Within DFT (PBEsol), ZrSiO4 (P21/c) is found to have a conduction-band effective mass of 0.97 m₀.
Experiment gives ZnS (phase not stated) an electronic permittivity of 5.14 (298 K). Experiment gives ZnS (wurtzite, P63mc) a size of the birefringence of 0.004 (single crystal, at 1400 nm). Experiment gives ZnS (zincblende, F-43m) a refractive index of 2.3. Within DFT (PBE), wurtzite ZnS (P63mc) is found to have a softest optical mode frequency at q = 0 (negative if unstable) of 67.01 cm^-1, an average electronic part of the relative permittivity of 5.847, a directionally averaged long-wavelength refractive index of 2.418 and a birefringence Δn (n_e − n_o) of 0.023.
Within DFT (PBE), WTa₂Si₆ (C222) is found to have a heat of formation of -0.40 eV/atom.
YGaN2 (P-4m2) (on the lattice of InGaN2) was studied in DFT (PBEsol), where its ⟨d_NN⟩ equals 2.005 Å and its ⟨d⟩ from the Y site to its 4 NNs equals 2.163 Å.
Within DFT (r2SCAN), Al₂LuLaO₆ (P4/mmm) (at 5 GPa) is found to have a V/N of 10.1 Å3/atom.
Ag₃Fe (Pm3̄m) (on the lattice of AlAg3) was studied in DFT (PBEsol), where its total magnetic moment per atom equals 0.76 μB per atom.
Experiment gives unstrained ZnMn (Pm-3m) a volume of 14.47 Å³/atom (diffraction). Within RPBE, B2 ZnMn (Pm3̄m) (-1.6% biaxial strain in the (001) plane) is found to have a V/N of 14.5 Å3/atom.
Within AM05, PtCs₂C₂ (P3̄m1) (-2.25% biaxial strain in the (10-10) plane) is found to have a conduction-band effective mass of 0.27 m₀.
Within LDA (VWN), AlAg (Fd3̄m) is found to have a computed energy gap of 0.00 eV.
Within PET-MAD-S 1.6 (machine-learned potential), RbCsCl₂ (P4/mmm) is found to have a heat of formation of -2.24 eV/atom.
Cr₂MnS₄ (C2/m) was studied in revTPSS, where its computed energy gap equals 0.00 eV.
Experimentally, LaB6 (Pm-3m) has a formation enthalpy of -400.4 kJ/mol (298 K, solution calorimetry in Pt). LaB₆ (Pm3̄m) was studied in DFT (LDA), where its heat of formation equals -0.54 eV/atom.
Within PBE+rVV10L, Mo₂NbS₃Se₃ (P3m1) is found to have an average DOS within approximately ±0.2 eV of the Fermi level of 0.288 states/eV per atom.
Co3Cu3Sn2 (Pmm2) (-1.5% uniaxial strain along [010]) was studied in MACE-MPA-0 (machine-learned potential), where its E_strain equals 1.195 meV per atom and its uniaxial stress (+ tensile, − compressive) equals -1.937 GPa.
Within PET-OMAD-S (machine-learned potential), Sn₅C₇Si₄ (P3m1) (remark: without LO-TO splitting) is found to have a highest Γ-point phonon frequency of 1515 cm^-1.
A two-dimensional structure of MoSe₂ was studied in CHGNet 0.3.0 (machine-learned potential), where its softest optical mode frequency at q = 0 (negative if unstable) equals 117.9 cm^-1.
Ni2PBr (P-4m2) was studied in PET-OMat-S (machine-learned potential) (remark: without LO-TO splitting), where its highest Γ-point phonon frequency equals 460 cm^-1.
Within DFT (PBE), a two-dimensional structure of CdBr₂ is found to have a CBM depth below vacuum of 4.08 eV.
Within WC, a two-dimensional structure of CdSeMoO₆ is found to have an ionisation energy of 8.28 eV.
Within DFT (PBE), Hf₄CN₃ (C2/m) (+1.5% biaxial strain in the (001) plane) is found to have a V/N of 12.1 Å3/atom.
TiWO₄ (I4̄m2) (-1.5% biaxial strain in the (001) plane) was studied in DFT (LDA), where its average DOS within approximately ±0.2 eV of the Fermi level equals 0.254 states/eV per atom, its E_strain equals 12.78 meV per atom and its average in-plane stress (tensile positive) equals -13.17 GPa.
AgLaOSe (I4₁md) (at 4 GPa) was studied in PET-MAD-S 1.6+D3(BJ) (machine-learned potential), where its V/N equals 19.0 Å3/atom.
Within DFT (PBEsol), TiCuRbN₂ (P4̄m2) (-0.8% biaxial strain in the (110) plane) is found to have a relative change in the (110) interplanar spacing of 0.238 %.
Within BLYP, GaIn₂Sc₂N₅ (R3m) (-0.75% biaxial strain in the (0001) plane) is found to have a computed energy gap of 1.27 eV.
Within DFT (PBE), LiH₄CoO₄ (P1̄) is found to have a computed direct band gap of 1.161 eV.
VTiO₄ (I4̄m2) (at 4 GPa) was studied in DFT (PBE), where its V/N equals 11.1 Å3/atom.
Within vdW-DF, Rb (Im3̄m) is found to have an average DOS within approximately ±0.2 eV of the Fermi level of 0.778 states/eV per atom and a ⟨v_F⟩ of 7.959 10⁵ m/s.
Within DFT (PBE), Ti₂SrBaO₆ (P4/mmm) (-1.2% biaxial strain in the (100) plane) is found to have an E_strain of 4.059 meV per atom and an average in-plane stress (tensile positive) of -4.112 GPa.
Within DFT (PBE), InGa2As3 (Imm2) (+1% biaxial strain in the (010) plane) is found to have a V/N of 26.1 Å3/atom.
Within PET-MAD-S 1.6 (machine-learned potential), SnPb2Ge3 (I-4m2) (+1.5% biaxial strain in the (001) plane) is found to have an E_strain of 2.506 meV per atom and an average in-plane stress (tensile positive) of 0.872 GPa.
MgCd2TeO6 (Fm-3m) was studied in SevenNet-l3i5 (machine-learned potential), where its softest optical mode frequency at q = 0 (negative if unstable) equals -276.7 cm^-1.
In₈P₅As₃ (Pm) was studied in DFT (LDA), where its computed direct band gap equals 0.165 eV.